Computed values

Crystal  Space group  Method  Result  lab value
In3Ga4AlP8  Pm  PBE  formation energy -0.37 eV per atom  -
germanium-I  -  r²SCAN  shear modulus (Hill average) 55.12 GPa; Young's modulus (Hill average) 132.1 GPa; elastic constant C11 127.5 GPa; elastic constant C12 45.79 GPa; elastic constant C44 67.35 GPa  shear modulus 54.8 GPa, Young's modulus 129 GPa, C11 129 GPa (diamond), C12 48.23 GPa (single crystal, 298 K), C44 67.1 GPa (at room temperature, by ultrasonic waves, on a single crystal)